Calculated properties

GW (G0W0 from PBE) run on Cd2MgS3 in P3m1 finished: computed smallest direct gap = 2.599 eV
DFT-PBEsol run on BaCs2I6Sn in P4/m, biaxially strained by +1% in the (001) plane finished: computed smallest direct gap = 1.593 eV
DFT-PBEsol run on stannite CZGeS, at the lattice parameters of Cu2ZnSnS4 finished: computed smallest direct gap = 0.151 eV [lab value: unstrained Cu2ZnGeS4 (stannite, I-42m): band gap 2.25 eV (300 K, direct)]
hybrid DFT (HSE06) run on LiS2Ta in P6_3/mmc finished: computed smallest direct gap = 1.249 eV
r²SCAN+D3(BJ) run on Cl4MgZn in P-4m2, uniaxially strained by -1% along [110] finished: computed smallest direct gap = 4.835 eV
HSE06@PBE run on GeN4SiSn in Pm finished: computed smallest direct gap = 3.101 eV
DFT-PBE run on C2SiZr in P3m1, under an applied pressure of 9 GPa (remark: doubtful: the gap is so narrow that the bands may be crossed or inverted) finished: computed smallest direct gap = 0.256 eV
LAK run on GeSi in P6_3/mmc, uniaxially strained by -1.2% along [11-20] finished: computed smallest direct gap = 1.354 eV
DFT-PBE run on Cs2NbO6Ta in P4/mmm finished: computed smallest direct gap = 1.392 eV
GW (G0W0 from PBE) run on lithium iodide in P6_3mc finished: computed smallest direct gap = 6.355 eV [lab value: LiI (P63mc): optical gap 6.12 eV (film, exciton spectrum)]
HSE06@PBE run on Cd7S8Zn in P3m1, biaxially strained by +1.6% in the (11-20) plane finished: computed smallest direct gap = 2.035 eV
PBE0@PBE run on Hf2InLiO6 in R3, uniaxially strained by -1% along [0001] finished: computed smallest direct gap = 6.671 eV
hybrid DFT (HSE06) run on InOH in Fddd finished: computed smallest direct gap = 3.423 eV
revPBE+D3(BJ) run on cuprite-type disilver oxide, biaxially strained by -0.8% in the (110) plane (remark: doubtful: the gap is so narrow that the bands may be crossed or inverted) finished: computed smallest direct gap = 0.087 eV [lab value: unstrained Ag2O (Pn-3m): band gap 1.46 eV]
revTPSS run on B3NP2 in P3m1 finished: computed smallest direct gap = 0.509 eV
DFT-PBE run on GaB5N5P in P3m1, +1.2% biaxial strain in the (0001) plane finished: computed smallest direct gap = 0.650 eV